ordered Ge0.1875Si0.8125 (space group Cm, #8) by SevenNet-0 (machine-learned potential) => volume 20.9 Å³ per atom
PtPdF8 (space group C2, #5) by PET-MAD-S 1.6 (machine-learned potential) => volume 12.7 Å³ per atom
MoSTe (space group F-43m, #216) by MACE-MPA-0 (machine-learned potential) => volume 22.7 Å³ per atom
Cd5SSe2Te2 (space group Imm2, #44) by Stillinger-Weber (force field) => volume 29.5 Å³ per atom
theta-aluminum oxide, ε_biax = -2% in the (001) plane by PBEsol => volume 9.2 Å³ per atom [experiment: unstrained Al2O3 (C2/m): volume 9.37 Å³/atom (diffraction)]
AlInO3 (space group R3c, #161) by LDA => volume 10.0 Å³ per atom
tetragonal germania, ε_biax = +1.5% in the (001) plane by PBEsol+D3(BJ) => volume 9.6 Å³ per atom [experiment: unstrained GeO2 (P42/mnm): volume 9.21 Å³/atom (diffraction)]
HgZnSeTe (space group P2), -3% biaxial strain in the (001) plane by MACE-MPA-0 (machine-learned potential) => volume 26.4 Å³ per atom
B2 VRu (space group Pm-3m, #221), ε_biax = +1% in the (001) plane by r2SCAN => volume 13.5 Å³ per atom [experiment: unstrained VRu (Pm-3m): volume 13.37 Å³/atom (diffraction)]
Ba2TiSnO6 (space group Pmm2), +1.5% biaxial strain in the (001) plane by MACE-MPA-0 (machine-learned potential) => volume 14.2 Å³ per atom
MgZn3O4 (space group P3m1), -1% biaxial strain in the (0001) plane by PET-OMAD-S (machine-learned potential) => volume 11.7 Å³ per atom
Cs2RbI3 (space group I4/mmm, #139), +3% [001] uniaxial strain by PBE+D3(BJ) => volume 56.1 Å³ per atom
CdZnSn2O6 (space group R3, #146) by PBEsol => volume 12.1 Å³ per atom
Zn2YNbO6 (space group Cc, #9) by r2SCAN => volume 13.0 Å³ per atom
InAuO (space group Cmme, #67), P = 6 GPa by PBE+D3 => volume 18.1 Å³ per atom
zirconium germanate (ZrGeO4) (space group Pmn2_1, #31), ε_biax = +3% in the (100) plane by PET-OMAD-S (machine-learned potential) => volume 11.5 Å³ per atom [experiment: unstrained ZrGeO4 (I41/a): volume 10.41 Å³/atom (diffraction)]